First-principles data

When PtAuZn<sub>2</sub>Ge<sub>2</sub> (space group #160) is calculated with PET-OMat-S (machine-learned potential), the lowest optical phonon frequency at Γ (imaginary shown as negative) is 32.93 cm-1. When Pb<sub>3</sub>S<sub>2</sub>Se (space group #164) (-1% biaxial strain parallel to (0001)) is calculated with PET-OMat-S (machine-learned potential), the volume per atom is 28 Å³/atom. We ran SevenNet-l3i5+D3(BJ) (machine-learned potential) on Zr<sub>2</sub>FeSe<sub>2</sub>S<sub>2</sub> (space group #8) (+1% biaxial strain parallel to (001)) and found that its volume per atom is 20 Å³/atom. We ran PBE on SnGe<sub>2</sub>Se<sub>3</sub> (space group #12) and found that its volume per atom is 24 Å³/atom. We ran GFN1-xTB (tight binding) on ordered Ge<sub>0.1</sub>Si<sub>0.9</sub> (space group #82) and found that its hole effective mass m<sub>h</sub>* harmonically averaged over directions is 0.280 m₀, its Hill shear modulus is 45.46 GPa, its isotropic Young's modulus in the Voigt–Reuss–Hill (VRH) scheme is 115.2 GPa, its C11 is 134.8 GPa and its C12 is 52.08 GPa. Measurements on unstrained LiC (Immm) find a volume of 11.99 Å³/atom (diffraction). We ran PBE+D3(BJ) on LiC (space group #71) (uniaxial strain ∥ [001]: -1.5%) and found that its volume per atom is 11 Å³/atom. When LiCdPtSn (space group F-43m) (on the lattice of LiMgPtSn) is calculated with WC, the density of states within about 0.2 eV of the Fermi energy is 0.257 states/eV per atom and the average band velocity magnitude at E<sub>F</sub> is 10.03 10⁵ m/s. We ran LDA on In<sub>2</sub>SbI (space group #186) (-1% biaxial strain parallel to (0001)) and found that its calculated lowest direct band-gap energy E<sub>dir</sub> is 0.796 eV. We ran r2SCAN on ordered KTa<sub>0.5</sub>Nb<sub>0.5</sub>O<sub>3</sub> (space group #123) (remark: doubtful: it includes the strain energy of another functional's geometry) and found that its heat of formation is -2.8 eV per atom. When CeB<sub>3</sub>C<sub>3</sub> (space group #160) (-1.5% biaxial strain parallel to (0001)) is calculated with PBEsol, the volume per atom is 9 Å³/atom. We ran PBEsol on AuAgAl (space group #160) (shear strain of +3.6% between the [0001] and [11-20] directions) and found that its average distance from each atom to its closest neighbor is 2.631 angstrom, its shortest Al–X distance (X in the first shell) is 2.615 angstrom and its longest Al–X distance (X = first-shell neighbor) is 2.967 angstrom. We ran HSE06@PBE on ordered W<sub>0.5</sub>Mo<sub>0.5</sub>S<sub>1.75</sub>Se<sub>0.25</sub> (space group #156) and found that its calculated band-gap energy is 1.2 eV. When a 2D sheet of ordered Hf<sub>0.5</sub>Zr<sub>0.5</sub>Se<sub>2</sub> is calculated with PBEsol, the hole effective mass m<sub>h</sub>* harmonically averaged over directions is 0.161 m₀. We ran PBEsol on ordered Ga<sub>0.5</sub>Al<sub>0.5</sub>As (space group #8) (uniaxial strain ∥ [100]: -1.5%) and found that its volume per atom is 23 Å³/atom. When AlTaO<sub>4</sub> (space group #36) (at the lattice parameters of ScTaO<sub>4</sub>) is calculated with PBE (remark: doubtful: the result may have an error that comes from the set-up or the analysis), the average Al-site bond length (7 nearest neighbors) is 2.289 angstrom. When ZrTi<sub>2</sub>N<sub>3</sub> (space group #71) (-0.5% biaxial strain parallel to (010)) is calculated with PBE, the density of states within about 0.2 eV of the Fermi energy is 0.424 states/eV per atom, the energy relative to the unstrained structure is 1.021 meV/atom and the average in-plane stress (tensile positive) is -3.053 GPa. When ordered AlP<sub>0.5</sub>As<sub>0.5</sub> (space group #156) (+2% biaxial strain parallel to (0001)) is calculated with GFN1-xTB (tight binding), the energy relative to the unstrained structure is 7.175 meV/atom and the average in-plane stress (tensile positive) is 2.575 GPa. When ZrZn<sub>3</sub> (space group #221) is calculated with AM05 (remark: without LO-TO splitting), the highest optical phonon frequency at Γ is 226 cm-1. We ran PET-OMat-S (machine-learned potential) on In<sub>2</sub>Fe<sub>2</sub>CSe (space group #99) and found that its C44 is 10.81 GPa. We ran LDA on beta-Ge<sub>3</sub>N<sub>4</sub> (space group #176) and found that its volume per atom is 12 Å³/atom. When HfGeO<sub>4</sub> (space group #115) is calculated with PBEsol (remark: doubtful), the hole effective mass m<sub>h</sub>* harmonically averaged over directions is 1.562 m₀. We ran MACE-MPA-0 (machine-learned potential) on Al<sub>3</sub>Ta<sub>2</sub>N<sub>3</sub>O<sub>4</sub> (space group #119) and found that its lowest optical phonon frequency at Γ (imaginary shown as negative) is -290.6 cm-1. We ran HSE06 on RuWO<sub>5</sub> (space group #129) and found that its calculated band-gap energy is 0.0 eV. When BaCaHfSnO6 (space group F-43m) is calculated with PBEsol, the volume per atom is 14 Å³/atom. Measurements on unstrained FeRh (CsCl structure, Pm-3m) find an ordered moment of 3 μB (for Fe, neutron scattering). We ran PBEsol on B2 FeRh (-4.5% biaxial strain parallel to (001)) and found that its density of states within about 0.2 eV of the Fermi energy is 1.377 states/eV per atom, its average band velocity magnitude at E<sub>F</sub> is 2.939 10⁵ m/s, its spin polarization near the Fermi level is -31.62 %, its maximum site-projected spin moment is 3.052 μB, its energy relative to the unstrained structure is 26.57 meV/atom and its average in-plane stress (tensile positive) is -2.608 GPa. When ordered Hg<sub>0.2</sub>Cd<sub>0.4</sub>Zn<sub>0.4</sub>S (space group #160) (+3% biaxial strain parallel to (0001)) is calculated with PBE, the a is 4.175 angstrom, the cell parameter along the c axis is 49.14 angstrom, the D<sub>calc</sub> is 4.812 g cm⁻³, the average distance from each atom to its closest neighbor is 2.465 angstrom, the shortest Cd–X distance (X in the first shell) is 2.559 angstrom and the longest Cd–X distance (X = first-shell neighbor) is 2.567 angstrom. When NbWO<sub>4</sub> (space group #119) is calculated with BLYP, the density of states within about 0.2 eV of the Fermi energy is 0.250 states/eV per atom. When NdCrS<sub>3</sub> (space group #62) is calculated with PBE, the heat of formation is -1.7 eV per atom. When ordered Sc<sub>0.5</sub>In<sub>0.5</sub>N (space group #65) is calculated with r2SCAN, the electron band mass is 0.20 m₀. When CdBeSSe (space group #156) is calculated with PBEsol, the Debye temperature from elastic wave velocities is 284.7 K. In the lab, unstrained EuNi2As2 (tetragonal ThCr2Si2-type, I4/mmm) shows a = 4.114, c = 10.091 Å (single crystal, 300 K, diffraction). We ran PBE on EuNi2As2 (space group I4/mmm) (-0.8% biaxial strain in the (001) plane) and found that its a is 4.076 angstrom, its cell parameter along the c axis is 10.23 angstrom, its D<sub>calc</sub> is 8.190 g cm⁻³, its average distance from each atom to its closest neighbor is 2.531 angstrom, its shortest As–X distance (X in the first shell) is 2.367 angstrom and its longest As–X distance (X = first-shell neighbor) is 2.367 angstrom. When MnCoSn<sub>2</sub> (space group #191) is calculated with MACE-MPA-0 (machine-learned potential), the bulk modulus K is 99 GPa.